{"compound": "diamond cubic Si", "space_group": "Fd-3m", "system": "(110)-oriented surface, H-capped slab of thickness 7.7 Å", "method": "DFT (PBEsol)", "ionization energy [eV]": 4.73}
{"compound": "In2PAs", "space_group": "I-42d", "system": "(110) surface, 6.3 Å film", "method": "HSE06@PBE", "ionization energy [eV]": 5.37}
{"compound": "ZnP2", "system": "(001) surface slab, thickness ~14 Å, As replacing the outermost P atoms", "method": "PBE0@PBE", "ionization energy [eV]": 5.58}
{"compound": "Ga2PAs", "space_group": "P-4m2", "system": "(100) surface, 13.7 Å film", "method": "PBEsol+D3", "ionization energy [eV]": 4.94}
{"compound": "InGaSSe", "system": "sheet", "method": "DFT (PBEsol)", "ionization energy [eV]": 5.85}
{"compound": "ordered Mg0.25Zn0.75O", "space_group": "Cm", "system": "(010)-oriented surface, 4.9 Å thick film", "method": "PBE0@PBE", "ionization energy [eV]": 7.68}
{"compound": "Zn5Se2Te3", "space_group": "R3m", "system": "(11-20) surface, 4.3 Å film", "method": "WC", "ionization energy [eV]": 5.60}
{"compound": "InAs", "system": "(110) surface slab, thickness ~9 Å, N replacing the outermost As atoms", "method": "DFT (PBE)", "ionization energy [eV]": 4.84}
{"compound": "w-InN", "system": "(10-10)-oriented surface, 6.2 Å thick film", "method": "rev-vdW-DF2", "ionization energy [eV]": 5.44}
{"compound": "AlTaO4", "space_group": "P2/c", "system": "(001)-oriented surface, 9.8 Å thick film", "method": "DFT-LDA", "ionization energy [eV]": 7.08}
{"compound": "B3NP2", "space_group": "Imm2", "system": "(100)-oriented surface, 6.0 Å thick film", "method": "LAK", "ionization energy [eV]": 5.88}
{"compound": "ordered Cd0.2Zn0.8Te", "space_group": "R3m", "system": "(11-20)-oriented surface, 8.7 Å thick film", "method": "DFT (PBEsol)", "ionization energy [eV]": 5.22}
{"compound": "CsCl", "system": "(110) surface slab, thickness ~14 Å, F replacing the outermost Cl atoms", "method": "PBE0+D3(BJ)-ATM", "ionization energy [eV]": 5.56}
{"compound": "wurtzite MgTe", "system": "(11-20)-oriented surface, 9.1 Å thick film", "method": "DFT (PBEsol)", "ionization energy [eV]": 5.95}
{"compound": "Cu2InScO4", "space_group": "P-3m1", "system": "(11-20)-oriented surface, 8.3 Å thick film", "method": "DFT (PBE)", "ionization energy [eV]": 4.45}
{"compound": "Ta2O5", "space_group": "Pmmn", "system": "(010)-oriented surface, 13.1 Å thick film", "method": "revPBE", "ionization energy [eV]": 5.48}
{"compound": "AuCuIn2O4", "space_group": "C2/m", "system": "(010)-oriented surface, 8.3 Å thick film", "method": "DFT (PBEsol)", "ionization energy [eV]": 4.61}
{"compound": "epsilon-InSe", "space_group": "P-6m2", "system": "2D sheet, thickness 1 layer", "method": "optB86b-vdW", "ionization energy [eV]": 6.16}
{"compound": "Na6SbBi", "space_group": "P-6m2", "system": "(11-20)-oriented surface, 13.4 Å thick film", "method": "HSE06 hybrid DFT", "ionization energy [eV]": 3.77}
{"compound": "KRbAu2", "space_group": "Fm-3m", "system": "(110) surface, 8.7 Å film", "method": "r²SCAN+rVV10", "ionization energy [eV]": 3.81}
{"compound": "chalcopyrite CuGaSe2", "system": "(110)-oriented surface, 4.0 Å thick film", "method": "rev-vdW-DF2", "ionization energy [eV]": 5.58}
{"compound": "BiSb", "space_group": "R3m", "system": "(11-20)-oriented surface, 11.1 Å thick film", "method": "DFT (PBE)", "ionization energy [eV]": 4.22}
{"compound": "zinc-blende InSb", "space_group": "F-43m", "system": "(110) surface, 9.4 Å film", "method": "r2SCAN meta-GGA", "ionization energy [eV]": 4.80, "expt.": "ionisation energy 4.77 eV (single crystal, (110) face, photoelectric threshold)"}
{"compound": "Sn2BiSb3Te8", "space_group": "Pm", "system": "2D sheet, thickness 1 layer", "method": "PBE0@PBE", "ionization energy [eV]": 5.24}
{"compound": "ordered Sn0.5Ge0.5S0.5Se0.5", "space_group": "Pm", "system": "2D sheet, 2L", "method": "DFT-LDA", "remark": "doubtful", "ionization energy [eV]": 4.43}
{"compound": "GaSe", "system": "neutral Se vacancy in a sheet, 36-atom cell", "method": "DFT (PBE)", "ionization energy [eV]": 5.46}
{"compound": "TiO2", "space_group": "Pnma", "system": "(001)-oriented surface, 4.5 Å thick film", "method": "DFT (PBEsol)", "ionization energy [eV]": 6.43, "expt.": "TiO2 (P42/mnm): ionisation energy 7.36 eV (single crystal, (001) face, photoelectron spectroscopy)"}
{"compound": "ordered Mg0.5Zn0.5O", "space_group": "R-3m", "system": "(11-20)-oriented surface, 4.5 Å thick film", "method": "DFT (PBEsol)", "ionization energy [eV]": 4.33}
{"compound": "ordered Si0.5Ge0.5", "space_group": "Iba2", "system": "(100)-oriented surface, H-capped slab of thickness 6.8 Å", "method": "DFT (PBE)", "ionization energy [eV]": 4.28}
{"compound": "GeBi2Te4", "space_group": "R-3m", "system": "2D sheet, thickness 1 layer", "method": "DFT-LDA", "ionization energy [eV]": 5.42}
{"compound": "Ga2NAs", "space_group": "P3m1", "system": "(11-20)-oriented surface, 7.3 Å thick film", "method": "DFT (PBE)", "ionization energy [eV]": 4.98}
{"compound": "ReAg2Cl6", "space_group": "R-3", "system": "sheet, 2 layers", "method": "r2SCAN meta-GGA", "ionization energy [eV]": 6.72}